Computed values

With MACE-MPA-0 (machine-learned potential), we obtain for LaAsO₃ in R3m a formation enthalpy of -2.5 eV/atom.
With PBEsol+D3(BJ), we obtain for C₅H₃I₂N in Fmm2 a calculated minimum vertical band gap of 3.149 eV.
With mBEEF, we obtain for Fe2Ni9Sn in P4/mmm a density of states N(E) averaged over approximately EF ± 0.4 eV of 0.576 states/eV per atom, a spin polarization near EF of -51.71 % and a highest spin moment of any atom of 3.179 μ_B.
With PBEsol+SOC, we obtain for GaAl₂Fe₃ in P3̄m1 a density of states N(E) averaged over approximately EF ± 0.2 eV of 1.088 states/eV per atom, a highest spin moment of any atom of 0.783 μ_B and a largest orbital moment magnitude on any atom of 0.047 μ_B.
Calculations on Te₂SbAsCl₂ in Cm (fixed Te₂BiAsCl₂ cell) with r2SCAN+D3(BJ) yield an average nearest-neighbor distance of 2.705 Å and a ⟨d⟩ from the Sb site to its 6 NNs of 2.903 Å.
With r²SCAN, we obtain for Pd₇Au₃ in C2/m a density of states N(E) averaged over approximately EF ± 0.2 eV of 1.161 states/eV per atom, a VRH shear modulus G of 41.00 GPa, a Young's modulus (Voigt–Reuss–Hill average) of 114.1 GPa, a Poisson's ratio (Voigt–Reuss–Hill average) of 0.392, a longitudinal wave velocity of the polycrystalline aggregate of 4.031 km/s and a transverse acoustic velocity vT in polycrystalline form of 1.702 km/s.
Calculations on Pb2Ti2O5 in P4/mmm with r²SCAN yield an average volume per atom of 14 A^3/atom.
With HSE06+D3(BJ), we obtain for CH₈N₄O₄Te in P1̄ (under biaxial strain of -1% in the (100) plane) an electron band mass of 0.93 mₑ.
Calculations on Cr₂NaK₃F₁₂ in P4̄m2 with PBE+U yield a formation enthalpy of -2.9 eV/atom.
With GGA-PBEsol, we obtain for IrGa2O6 in Pnnm (-2% uniaxial strain along [100]) an average volume per atom of 11 A^3/atom.
Calculations on Mg₂Hg₂SSe₃ in P3m1 with PET-OMAD-S (machine-learned potential) yield a VRH shear modulus G of 12.75 GPa, a Young's modulus (Voigt–Reuss–Hill average) of 35.23 GPa, a stiffness matrix element C11 of 69.16 GPa, a stiffness matrix element C12 of 45.74 GPa, a stiffness matrix element C13 of 34.82 GPa and a stiffness matrix element C33 of 76.00 GPa.
With GGA-PBEsol, we obtain for Ag₂Rh₄Sc₂B in I4/mmm a K0 of 179 GPa.
When ScP (Fm-3m) is measured, the formation enthalpy is -343 kJ/mol, or -1.78 eV/atom (298 K, Knudsen effusion at 1767-2209 K). With PET-OMAD-S (machine-learned potential), we obtain for ScP in P63/mmc (started as NiAs type) a formation enthalpy of -1.4 eV/atom.
With r2SCAN+rVV10, we obtain for SiCl3 in R-3 (-2.4% biaxial strain in the (0001) plane, other dimensions held) a calculated minimum vertical band gap of 5.769 eV.
Calculations on Ta₃Hf₂Si₄ in P2₁/c with HSE06 (remark: doubtful: it includes the strain energy of another functional's geometry) yield a formation enthalpy of -0.9 eV/atom.
With HSE06, we obtain for MoBaAsO₆ in P3̄1m a highest spin moment of any atom of 0.820 μ_B.
Calculations on Zr3O in P6322 (at 20 GPa) with HSE06 yield a density of states N(E) averaged over approximately EF ± 0.2 eV of 0.351 states/eV per atom.
With HSE06, we obtain for Mo3InO9 in P6mm a calculated Eg of 0.0 eV.
With PET-OMat-S (machine-learned potential), we obtain for Hg₂Zn₆S₆TeSe in Imm2 (+1.6% (001) biaxial strain, out-of-plane dimension fixed) an E_strain of 4.497 meV/atom and an avg. in-plane stress (+ = tension) of 1.864 GPa.
Calculations on Mo₃W₂Nb₃ in Immm with PET-OMat-S (machine-learned potential) yield a K0 of 232 GPa.
Calculations on YTiAu6 in P1 (P1 order with 50% unlike pairs) with r²SCAN yield an average volume per atom of 18 A^3/atom.
With r2SCAN+D3(BJ), we obtain for CO in Pnma (at 1 GPa) (remark: doubtful) a hole effective mass (harmonic mean over directions) of 4.031 mₑ.
Calculations on V5Ru2Fe in I4/mmm (+2% uniaxial strain along [001]) with r²SCAN yield a mean lateral strain ε_lat of -0.512 %.
With PET-OMat-S (machine-learned potential), we obtain for InRbS₂ in R3̄m a VRH shear modulus G of 20.00 GPa, a Young's modulus (Voigt–Reuss–Hill average) of 51.82 GPa, a stiffness matrix element C11 of 68.76 GPa, a stiffness matrix element C12 of 35.06 GPa, a stiffness matrix element C13 of 24.20 GPa and a stiffness matrix element C33 of 76.37 GPa.
Calculations on W₂NbTa₃C₃ in P3m1 (P3m1 configuration, 0% heteroatomic pairs) with GGA-PBEsol yield an average volume per atom of 13 A^3/atom.
In the lab, C10H6Cl2N2S2 (P-1) at ambient pressure shows a volume of 12.72 Å³/atom (153 K, diffraction). Calculations on C₁₀H₆Cl₂N₂S₂ in P1̄ (under 1 GPa pressure) with rVV10 yield an average volume per atom of 12 A^3/atom.
Calculations on MoWNbSe₆ in Cm (-3% (010) biaxial strain, out-of-plane dimension fixed) with r2SCAN+D3(BJ) yield a density of states N(E) averaged over approximately EF ± 0.2 eV of 0.398 states/eV per atom, an E_strain of 17.01 meV/atom and an avg. in-plane stress (+ = tension) of -4.740 GPa.
Calculations on TaAuBr₆ in R3̄ (under 4 GPa pressure) with r²SCAN (remark: doubtful) yield a hole effective mass (harmonic mean over directions) of 0.557 mₑ.
Calculations on V2ReS4Se2 in P3m1 with HSE06+D3(BJ) yield a total magnetic moment per atom of 0.3 μB/atom.
With HSE06, we obtain for RhRuTi₄ in P4/mmm (fixed Zr₄RuRh cell) a density of states N(E) averaged over approximately EF ± 0.2 eV of 0.594 states/eV per atom.
Calculations on AlGa₃BN₅ in R3m with N12 yield an average volume per atom of 10 A^3/atom.
Calculations on C₆H₈Cl₂N₂Ni in P2/c with r2SCAN+rVV10 (remark: doubtful) yield a hole effective mass (harmonic mean over directions) of 2.581 mₑ.